At the DFT-r2SCAN level, S₈Si₃Sn (space group C2) ([010]–[001] shear strain: +3.6%) (remark: doubtful) shows a harmonic mean of the directional hole effective masses of 1.009 m_0.
According to DFT-PBEsol, AuSeTeTl (space group P3m1) (P = 2 GPa) has a Fermi velocity averaged over the Fermi surface of 2.924 10⁵ m/s.
According to DFT-PBEsol, FeB-type titanium monosilicide (under biaxial strain of +3% in the (010) plane) has a cell parameter a of 6.646 Å, a unit-cell parameter b of 3.545 Å, a c of 5.113 Å, a density ρ of 4.188 g/cm³, an average nearest-neighbour interatomic distance of 2.485 Å and a shortest Ti nearest-neighbour distance of 2.572 Å. When TiSi (Pnma) is measured, a = 6.55, b = 3.64, c = 4.99 Å (published cell of synthetic TiSi, on the paper's own axes). When unstrained TiSi (FeB type, Pnma) is measured, the density is 4.34 g/cm³.
At the HSE06@PBE level, BeS₂SeZn₂ (space group P3m1) shows a theoretical band gap Eg of 3.20 eV.
At the DFT-PBEsol level, MnCoPt2 (space group Pmmm) shows a magnetic moment per atom of 0.00 μB per atom.
According to PET-MAD-S 1.6 (machine-learned potential), CoNi₃Si₈ (space group Cmmm) (uniaxial strain ε = +1.5% along [010]) has an E_strained − E_unstrained of 1.532 meV per atom and a uniaxial stress σ (positive in tension) of 2.576 GPa.
At the rSCAN level, HgTe₆Zn₅ (space group Pm) shows a theoretical minimum vertical band gap of 1.165 eV.
According to DFT-r2SCAN, Hf₂Si₄TaZr (space group Pmm2) has a mean density of states in a window of roughly ±0.2 eV centred on EF of 0.403 states/eV per atom.
According to AM05, LaMgO₄Y (space group I4mm) has a theoretical minimum vertical band gap of 2.814 eV.
At the DFT (LDA) level, AsGa₂In₂P₃ (space group R3m) shows a volume per atom of 23.1 A^3/atom.
At the r2SCAN+rVV10 level, HfSSe (space group P3̄m1) shows an electron effective mass of 0.53 m_0.
According to DFT-PBE, CoGaSn₂ (space group Cmce) has a volume per atom of 19.8 A^3/atom.
At the SevenNet-0 (machine-learned potential) level, Al₄InN₅ (space group R3m) shows a lowest q = 0 optical phonon frequency ν_opt (minus sign if imaginary) of 83.52 1/cm.
At the DFT-PBE level, InN₃Sc₂ (space group I4/mmm) (uniaxial strain ε = -0.75% along [001]) shows a volume per atom of 12.0 A^3/atom.
At the WC level, KAlTe2 (space group I4/mcm) (-2% biaxial strain in the (001) plane) shows a theoretical minimum vertical band gap of 1.686 eV.
At the DFT-HSE06 level, sodium bismuth sulfide (space group P6̄m2) (with the lattice vectors of InBiS₂) shows a theoretical band gap Eg of 1.69 eV. When NaBiS2 (alloy, Fm-3m) is measured, the band gap is 1.4 eV (nanostructure, optical absorption).
At the GLLB-SC level, Mo₂SeTe₇W₂ (space group P3m1) (remark: doubtful) shows an electron effective mass of 0.59 m_0.
According to DFT-PBEsol, AuNaO₈Re₂ (space group I4̄) has a single-crystal elastic constant C11 of 55.55 GPa, a single-crystal elastic constant C12 of 20.75 GPa, a single-crystal elastic constant C13 of 36.53 GPa, a single-crystal elastic constant C33 of 65.66 GPa and a single-crystal elastic constant C44 of -2.17 GPa.
At the DFT-PBE level, O₂SnTeTi (space group Pmm2) (P = 5 GPa) shows a mean density of states in a window of roughly ±0.2 eV centred on EF of 0.072 states/eV per atom.
At the DFT (LDA) level, manganese(II) telluride (space group Fm3̄m) (NM calculation) shows a mean density of states in a window of roughly ±0.4 eV centred on EF of 2.628 states/eV per atom.
According to DFT-PBE, Fe6TeSe5 (space group R3) (at 4 GPa) has a cell parameter a of 6.265 Å, a c of 17.70 Å, a density ρ of 7.100 g/cm³, an average nearest-neighbour interatomic distance of 2.447 Å, a shortest Te nearest-neighbour distance of 2.797 Å and a d_max from Te to its first coordination shell of 2.797 Å.
According to PET-OMat-S (machine-learned potential), CoNi₂Pt (space group R3̄m) has a GH of 97.69 GPa, a Hill Young's modulus EH of 253.9 GPa, a single-crystal elastic constant C11 of 382.9 GPa, a single-crystal elastic constant C12 of 151.4 GPa, a single-crystal elastic constant C13 of 119.5 GPa and a single-crystal elastic constant C33 of 360.2 GPa.
At the MACE-MPA-0 (machine-learned potential) level, AgLiNbO₆Ta (space group R3) (uniaxial strain ε = -2% along [0001]) shows a volume per atom of 11.9 A^3/atom.
According to MACE-MPA-0 (machine-learned potential), Al₄As₂NP (space group R3m) has a volume per atom of 19.3 A^3/atom.